We ran r2SCAN+rVV10 on RbTlIn₂TeSe₃ (C2) and found that its net spin moment is 0.0 Bohr magnetons per atom.
We ran r2SCAN on LiNi₆RhH₁₀ (Cmmm) (remark: the magnetic order is undecided) and found that its net spin moment is 0.0 Bohr magnetons per atom.
We ran r2SCAN on Li₂MgNb₄O₈ (P2/m) and found that its ion-clamped dielectric constant (r²SCAN) is 8.28.
When NaSm₃SiS₇ (P6₃) is calculated with HSE06 (remark: 4f moments left out), the net spin moment is 0.0 Bohr magnetons per atom.
We ran r2SCAN on Ti2CO (R-3m) and found that its B0 is 239 GPa.
When Al₄Si₃O₁₂ (Pmma) is calculated with Boltzmann equation in r2SCAN, the relative coherence contribution to the lattice thermal conductivity at 300 K (BTE, r2SCAN) is 4.39 %, the highest-to-lowest directional ratio of lattice thermal conductivity κl at 300 K obtained by solving the BTE with r2SCAN force constants is 1.91, the r2SCAN phonon thermal conductivity κph in the direction of poorest heat conduction at 300 K is 15.8 W m-1 K-1, the average phonon linewidth-to-frequency ratio at 300 K from the Boltzmann transport equation with r2SCAN is 0.80 % and the average κL at 300 K (BTE, r2SCAN) is 20.80 W m-1 K-1.
When germania (C2/c) is calculated with HSE06, the calculated minimum direct band gap is 5.12 eV. Measurements on GeO2 (rutile, P42/mnm) find a band gap of 4.68 eV (10 K, optical absorption).
When tricopper silicide (P6₃/mmc) is calculated with r2SCAN with the coupling to phonons, the r2SCAN electronic specific heat coefficient γ, including any spin-orbit correction is 3.10 mJ/(mol K²).
We ran r2SCAN on ScZrN₂ (P4/mmm) (spin-orbit: if heavy) and found that its r2SCAN resistivity of a square wire of width 8 nm at 300 K, including any spin-orbit correction is 19.8 uOhm cm.
We ran r2SCAN+DMFT at 600 K with no U on the anions, paramagnetic on Mg₄Ni₆Ge₂O₁₂(AsO₄) (Cm) (remark: as a metal, which may be false) and found that its first plasmon energy from dynamical mean-field theory, for the best-conducting or mean polarisation is 0.55 eV.
We ran G₀W₀@HSE06 on MgMnGe₂O₆ (R3) (start: HSE06) and found that its Eg (G0W0/HSE06) is 5.16 eV, its smallest same-spin direct gap from G0W0 on top of HSE06 is 5.16 eV, its spin splitting of the conduction band edge (HSE06+G0W0) is 0.00 eV and its exchange splitting of the valence band maximum from G0W0 on top of HSE06 is 0.00 eV.
When CuVO3 (R3c) is calculated with Meep, on r2SCAN+U with the gap of HSE06, the ER of the wire-grid polarizer (WGP) at 248 nm is 34.0 dB and the wire-grid polarizer transmittance at 248 nm is 43 %.
When CsAgSe (Cmcm) is calculated with HSE06, the calculated E_gap is 2.6 eV.
When the (110) surface of chalcopyrite BeSiAs2 (I-42d) is calculated with r2SCAN, the γ_surf is 1.0 J/m2.
When Li7Nb8O24 (P1) is calculated with r2SCAN, the B0 is 109 GPa.
When La₈Ti₂Nb₂W₁₂O₅₁ (P-3) is calculated with r2SCAN, the density is 7.38 g/cm³, the formation energy with respect to competing phases is 55 meV atom⁻¹, the cohesive energy of the solid is 6.77 eV atom⁻¹ and the electronic density of states at the Fermi level N(EF) is 0.16 per eV per atom.